First-principles data

BrH₄N phase IV, (110) face, 14.0 Å thick layer / PET-OMAD-S+D3(BJ) (machine-learned potential) / E_surf: 0.3 J/m2
Co₄GeHfSi₃Zr (space group Amm2) / PBEsol / mean Ge–neighbor distance (5 nearest neighbors): 2.302 Å
Co₂Fe₃Ni (space group Cmmm) / PBE / magnetic moment: 2.0 Bohr magnetons per atom
GePdPt₂Si₃Ti (space group Pm) / LDA (remark: doubtful: it includes the strain energy of another functional's geometry) / formation energy per atom: -0.6 eV atom⁻¹
Ir7Pt (space group Cmmm), neutral Ir vacancy (site 3 of 4), 32-atom cell, Ir-rich / PBEsol / energy of formation: 1.8 eV
NbSSe (space group P-3m1), Cl dopant on a Se site (Cl_Se), on 1 of 8 sublattice sites / PBE (remark: doubtful: it includes the strain energy of another functional's geometry) / ΔE_sub: -1.0 eV
ZrTa5C6 (space group P-3m1), N substituting for C (site 1 of 3), 1 in 24 / r2SCAN (remark: doubtful: it includes the strain energy of another functional's geometry) / ΔE_sub: -1.4 eV
CGe₄Si₃ (space group R3m), As dopant on a Ge site (As_Ge) (site 2 of 4), on 1 of 16 sublattice sites / PBEsol / cell length a: 3.783 Å / cell parameter along the c axis: 36.95 Å / mean dopant-site bond length (CN = 4): 2.403 Å / change in cell volume per atom: 0.107 %
Al₂GaO₆Sc (space group R3), neutral Sc vacancy (V_Sc), 40-atom supercell, referenced to the pure elements / PET-OMat-S (machine-learned potential) / energy of formation: 12.3 eV
Mg₄P₄PbSn (space group I-42m) / r2SCAN / density of states within about 0.4 eV of the Fermi energy: 0.344 states/eV per atom / maximum zone-centre phonon frequency ω_max of the modelled cell: 271.6 cm-1
GePdTi (space group P-62m), (10-10) face, 9.5 Å thick layer / PBE (remark: doubtful: it includes the strain energy of another functional's geometry) / E_surf: 1.7 J/m2
Ba2ZrRuO6 (space group C2/m) / MACE-MPA-0 (machine-learned potential) / formation energy per atom: -2.5 eV atom⁻¹
N₅ScV₄ (space group P4/mmm), neutral N vacancy (Vac_N) (4-fold site), 30-atom supercell, referenced to the pure elements / r2SCAN (remark: doubtful: it includes the strain energy of another functional's geometry) / energy of formation: 2.9 eV
RbCaF₃ (rubidium calcium fluoride) (space group Pm-3m) / HSE06 / computed widest gap in the density of states around E_F: 8.691 eV / computed energy separation between the highest filled and lowest empty states: 8.691 eV [lab value: band gap 10.9 eV]
alpha-SnO (space group P4/nmm), sheet, 3 layers / PBE+rVV10L / computed E_g^dir: 1.845 eV [lab value: bulk SnO (P4/nmm): smallest direct gap 2.27 eV]
Ge₂Si₂TiZr (space group P2), Sc dopant on a Zr site (Sc_Zr) (next to 6 Ge and 4 Si), on 1 of 4 sublattice sites / PBEsol / ΔE_sub: 0.4 eV
WSi2, (001) film, about 12 Å thick / PBE+SOC / density of states within about 0.2 eV of the Fermi energy: 0.550 states/eV per atom
Mg₃SSe₂ (space group P3m1), (11-20) face, 6.2 Å thick layer / LDA / computed band gap: 2.5 eV
C₂SiTa (space group P3m1), neutral Si vacancy (V_Si) (site 1 of 2), +1.5% biaxial strain in the (0001) plane of the ordered structure, 32-atom supercell, referenced to the pure elements / PBE / energy of formation: 5.5 eV
wurtzite ZnO (space group P63mc), (10-10) surface, 8.5 Å film / PBEsol+D3 / conduction band minimum below the vacuum level: 4.7 eV [lab value: electron affinity 4.6 eV (single crystal, (10-10) face, sputtered and annealed, extrapolated to time zero after annealing, ARUPS)]
Cl₈TiZr (space group P2) / LDA / formation energy per atom: -1.9 eV atom⁻¹
Cd5S2SeTe2 (space group R3m), (11-20) surface, 6.5 Å film / PBEsol / average nearest-neighbour interatomic distance: 2.592 Å / geometric slab thickness excluding atomic radii: 5.144 Å / smallest interatomic separation: 2.457 Å
HfMoN₂ (space group P-6m2), (11-20) face, 3.6 Å thick layer / r2SCAN / work function: 3.1 eV
IrO₄Ti (space group Cmmm), neutral N in an interstitial position (Nᵢ), periodic cell with 24 atoms / PBEsol / maximum atomic displacement in the host lattice: 0.901 Å